Q: What does HSE06 give for Ga$_7$P$_3$As$_3$Sb (space group Imm2)?
A: The calculated bandgap energy is 1.38 eV.

Task: estimate the HSEsol result for HgCsN$_3$O$_6$ (space group R3) (under biaxial strain of -4.5% in the (0001) plane).
Answer: calculated bandgap energy 2.59 eV

Task: estimate the v2-sregTM result for CdSr$_2$Sb$_2$ (space group Cmc2$_1$).
Answer: calculated bandgap energy 0.76 eV

Q: What does PBEsol give for CsPH (space group C2/m) (with the lattice vectors of CsAsH)?
A: The calculated bandgap energy is 0.67 eV.

Q: What does LDA give for MgNa$_4$Si$_2$Se$_6$ (space group C2) (-3% uniaxial deformation along [100])?
A: The calculated bandgap energy is 2.58 eV.
When unstrained MgNa4Si2Se6 (monoclinic, C2) is measured, the band gap is 2.85 eV.

Q: What does HSE12s give for AuHgNi$_{10}$ (space group C2/m)?
A: The calculated bandgap energy is 0.00 eV.

Q: What does PBEsol+DMFT give for FeIr3 (space group Pm-3m) (+2.25% uniaxial strain along [110])?
A: The calculated bandgap energy is 0.00 eV.

Q: What does LDA give for ordered Hf$_{0.5}$Ti$_{0.5}$S$_{0.5}$SeTe$_{0.5}$ (space group Pm) (strained +6.75% in shear between [001] and [010])?
A: The calculated bandgap energy is 0.00 eV.

Task: estimate the PBEsol result for Be$_2$BO$_3$H (space group R-3c) (under biaxial strain of -3% in the (0001) plane).
Answer: calculated bandgap energy 6.24 eV

Q: What does HSE12 give for CdClI (space group P21/m)?
A: The calculated bandgap energy is 3.81 eV.

Q: What does PBEsol give for TiSnO$_3$ (space group R-3c)?
A: The calculated bandgap energy is 0.65 eV.
Experimentally, TiSnO3 (R-3) has a band gap of 1.82 eV (powder, diffuse reflectance).

Task: estimate the HISS result for Mo5Ge3 (space group I4/mcm).
Answer: calculated bandgap energy 0.00 eV
In experiments on it, the band gap is 0 eV (metallic, no gap).

Q: What does HSE06 give for In$_2$AgMnTe$_4$ (space group I-42m) (under biaxial strain of +3% in the (001) plane)?
A: The calculated bandgap energy is 0.00 eV.

Task: estimate the r²SCAN result for Cu7Ag2 (space group P-31m) (+3% shear strain between [0001] and [1-100]).
Answer: calculated bandgap energy 0.00 eV

Q: What does r²SCAN give for GaMn$_4$Si$_3$ (space group R3)?
A: The calculated bandgap energy is 0.00 eV.

Task: estimate the PBEsol result for InIr$_4$Mg$_2$Ge$_3$ (space group P-4m2).
Answer: calculated bandgap energy 0.00 eV